First-principles data

According to r2SCAN, KBaHfTaO6 (F-43m) has an electronic permittivity by r2SCAN of 4.47. At the r2SCAN level, Be7SiN6 (No. 21) shows an electronic permittivity by r2SCAN of 4.37. At the r2SCAN level, (C2H6)(CH4)(HCl)2(PBrF2) (No. 1) shows an electronic permittivity by r2SCAN of 2.23. At the r2SCAN level, ZnSnF6 (No. 148) shows an electronic permittivity by r2SCAN of 2.25. According to r2SCAN, Nd2MgSnO6 (P21/c) has an electronic permittivity by r2SCAN of 4.11. According to r2SCAN, ordered BeTe0.5Se0.5 (No. 122) has an electronic permittivity by r2SCAN of 6.32. According to r2SCAN, CuCdBS3 (No. 9) has an electronic permittivity by r2SCAN of 6.79. At the r2SCAN level, Cs4Te3S3 (P21) shows an electronic permittivity by r2SCAN of 5.26. At the r2SCAN level, YBi2AlO6 (No. 146) shows an electronic permittivity by r2SCAN of 5.28. At the r2SCAN level, GeSi7C8 (Pmm2) shows an electronic permittivity by r2SCAN of 6.65. According to r2SCAN, InGaF6 (Pn-3) has an electronic permittivity by r2SCAN of 2.16. At the r2SCAN level, RbTaO3 (Fd-3m) shows an electronic permittivity by r2SCAN of 4.18. At the r2SCAN level, LiCdBSe3 (No. 9) shows an electronic permittivity by r2SCAN of 5.95. At the r2SCAN level, Na2W2O7 (No. 36) shows an electronic permittivity by r2SCAN of 4.31. According to r2SCAN, SnB4S7 (Pmn21) has an electronic permittivity by r2SCAN of 7.07. According to r2SCAN, BeGaBSe4 (No. 82) has an electronic permittivity by r2SCAN of 6.71. At the r2SCAN level, CaLuB3O7 (No. 35) shows an electronic permittivity by r2SCAN of 3.30. At the r2SCAN level, CuAlSi2As4 (I-4) shows an electronic permittivity by r2SCAN of 12.01. Experimentally, SiC (F-43m) has an electronic permittivity of 6.52. According to r2SCAN, zinc-blende SiC has an electronic permittivity by r2SCAN of 6.51. According to r2SCAN, Co3RhO6 (No. 146) has an electronic permittivity by r2SCAN of 13.22. According to r2SCAN, RuN3Cl2 (No. 2) has an electronic permittivity by r2SCAN of 4.16. At the r2SCAN level, V2Mo3O14 (No. 143) shows an electronic permittivity by r2SCAN of 5.07. According to r2SCAN, RbBaBi (No. 189) has an electronic permittivity by r2SCAN of 8.05. At the r2SCAN level, SnGe2O6 (P42/mnm) shows an electronic permittivity by r2SCAN of 4.09.